At the PBEsol level, CsVF3 (space group Pm-3m) shows an average volume per atom of 15.2 Å3/atom.

At the LDA level, trigonal ZnCdSeTe (space group P3m1) (-1.5% biaxial strain in the (0001) plane) shows an average volume per atom of 27.2 Å3/atom.

According to r²SCAN+rVV10, CuAlSe2 (space group P42/m) (+0.75% biaxial strain in the (001) plane) has an average volume per atom of 25.3 Å3/atom. In the lab, unstrained CuAlSe2 (I-42d) shows a volume of 21.54 Å³/atom (diffraction).

According to PBEsol, trigonal Ga2Ir2YMg (space group P-3m1) has an average volume per atom of 17.2 Å3/atom.

At the LDA level, monoclinic BiAlSe (space group P2_1/m) (+1.2% uniaxial strain along [010]) shows an average volume per atom of 28.5 Å3/atom.

According to MACE-MPA-0 (machine-learned potential), C15 Zn2Mg (space group Fd-3m) has an average volume per atom of 16.6 Å3/atom. In the lab, Zn2Mg (P63/mmc) shows a volume of 16.23 Å³/atom (diffraction).

At the optB86b-vdW level, AgCu6In (space group P-6m2) shows an average volume per atom of 13.6 Å3/atom.

At the HSE06 level, orthorhombic TaHfN (space group Cmmm) shows an average volume per atom of 14.3 Å3/atom.

According to LDA, rhombohedral BiZr2NaTe2 (space group R-3m) (at 1.5 GPa) has an average volume per atom of 25.9 Å3/atom.

At the r2SCAN level, tetragonal SnRh2Cr (space group I4/mmm) shows an average volume per atom of 15.1 Å3/atom.

According to MACE-MPA-0 (machine-learned potential), trigonal Zn3Mg3S4Te2 (space group P3m1) has an average volume per atom of 25.1 Å3/atom.

According to PBEsol, tetragonal PtCd (space group P4/mmm) has an average volume per atom of 16.6 Å3/atom.